Computed values

Formula  Space group  Case  Theory  Remark  Theoretical band gap [eV]  experimental value
Na2CoF6  P21/c  -  r2SCAN+U  -  2.27  -
orthorhombic Cl3H4NV  C2221, #20  -  r2SCAN+rVV10  -  2.41  -
monoclinic As2BiI3Te3  C2/m, #12  -  G0W0 with spin-orbit coupling  -  1.08  -
trigonal HfI6Zr  P31m, #157  -  HSE06  -  1.10  -
tetragonal Li11Na4Nb5O20  I-4, #82  -  HSE06  -  6.63  -
orthorhombic sodium aluminate (NaAlO2)  Pna21, #33  -  HSE06  -  5.68  -
rhombohedral ClH3O  R3m, #160  -  r2SCAN+D4  -  6.00  -
K2InAlSe4  I-4  -  HSE06  -  2.89  -
trigonal CaF6LiTi  P-31c, #163  -  HSE06  -  3.37  -
CuSe2Br  P21/c  -  HSEsol  -  1.99  -
rhombohedral Cl6CsInSr2  R3, #146  -  r2SCAN+rVV10  -  4.15  -
tetragonal Ga3K2  I4/mmm, #139  -  HSE06  -  0.72  -
rhombohedral Cs2O6Se2Zn  R-3m, #166  -  HSE06  -  5.79  -
monoclinic ClH3Mg2O3  Pm, #6  -  rev-vdW-DF2  -  3.95  -
orthorhombic perovskite strontium hafnate  Pnma, #62  -  DD-r2SCANH with spin-orbit coupling  -  6.85  SrHfO3 (Pnma): band gap 6.1 eV (film, spectroscopic ellipsometry)
tetragonal K2O4SrTi  I-4, #82  -  r2SCANh  -  4.76  -
hexagonal CuLa3S7Sn  P63, #173  -  DD-r2SCANH with spin-orbit coupling  -  3.09  -
rhombohedral HfN4SnSr2  R-3m, #166  -  HSE06  -  1.93  -
orthorhombic KNbS3  Cmcm, #63  -  HSE06  -  0.98  -
LiVO3  C2/m  no spin  r2SCAN+U  -  2.99  LiVO3 (C2/c): band gap 3.1 eV (powder, 295 K, diffuse reflectance)
triclinic OsP3  P-1, #2  -  HSE06  -  1.90  -
monoclinic C4INdSe  Pm, #6  spin-unpolarized  r2SCAN+rVV10  4f levels left out  0.07  -
TlYF6  Amm2  -  r²SCAN  -  3.01  -
trigonal CuK2P  P3121, #152  -  HSE06  -  1.29  -
monoclinic Ba2BeLi2O14Si5  Cc, #9  -  HSE06  -  6.76  -
Rb2PdCl5  I4/mmm  -  HSEsol  -  0.80  -
rhombohedral O7PVZr  R3, #146  -  r2SCAN+U  -  3.63  -
rock-salt PbTe  Fm-3m  -  r²SCAN  -  1.09  band gap 0.3 eV (approximate)
hexagonal Cs2F5GeI  P-6, #174  -  DD-r2SCANH with spin-orbit coupling  -  6.17  -
tetragonal MgRb2S4Si  I-4, #82  -  HSE06  -  4.65  -
Mn2PtBe3  P63/mmc  -  PBE  -  0.00  -
half-Heusler RuSbTa  -  -  GW (G0W0 from HSE06)  -  1.03  -